First-principles data

wurtzite CuCl (P63mc) / GFN1-xTB (tight binding) / volume 20.9 Å3/atom [measured: volume 21.25 Å³/atom (diffraction)]
GeBi2Te4, sheet, +2% uniaxial strain along a shortest lattice vector, other dimensions held / PET-MAD-S 1.6 (machine-learned potential) / elastic strain energy 2.155 meV per atom / uniaxial stress (tension positive) 1.450 N/m
cubic Sn3Y (Fm-3m) / PW91 / density of states N(E) averaged over approximately EF ± 0.2 eV 0.734 states/eV per atom / Fermi velocity averaged over the Fermi surface 6.045 10⁵ m/s
monoclinic Co2Ag4K2O5 (P21/c) / r²SCAN / net magnetic moment μ 0.00 μB/atom